We ran r2SCAN+rVV10 on TlBaBiSnTe$_5$ (P3m1, trigonal) and found that its energy of formation is -0.56 eV/atom.
When ordered CoI$_{0.75}$Br$_{2.25}$ (P1, triclinic) is calculated with r2SCAN+rVV10, the volume is 29.6 Å³/atom.
When CdCl2-type nickel(II) chloride (R$\bar{3}$m, rhombohedral) is calculated with r2SCAN+U, the volume is 21.1 Å³/atom. Measurements on NiCl2 (R-3m) find a volume of 20.31 Å³/atom (diffraction).
We ran r2SCAN on Rb3ScAs2O6 (P-3m1) and found that its net moment is 0.00 μB/atom.
When Mn$_2$VF$_6$ (P$\bar{3}$1m, trigonal) is calculated with HSE06, the net moment is 0.78 μB/atom.
We ran r2SCAN+U on Na$_2$Sr$_3$V$_2$F$_{12}$ (C2/m, monoclinic) and found that its calculated least direct gap is 2.38 eV.
We ran a learned potential, harmonic, on a structure that the potential relaxed and DFT didn't on K$_2$Li$_3$InTe$_4$ (P4$_2$/nnm, tetragonal) (element: K) and found that its lowest optical phonon at Γ (negative if imaginary) by a learned potential is 17 cm⁻¹, its highest phonon at Γ without the LO shift by a learned potential is 358 cm⁻¹, its lowest phonon among the waves that double the cell (negative if imaginary) by a learned potential is 9 cm⁻¹, its most imaginary phonon (negative, or 0 if there is none) by a learned potential is 0 cm⁻¹, its top of the phonon spectrum by a learned potential is 359 cm⁻¹ and its mean phonon frequency by a learned potential is 151 cm⁻¹.
We ran HSE06+D3 on MgPtO$_2$(OH)$_2$ (Pm, monoclinic) and found that its calculated band gap is 3.70 eV.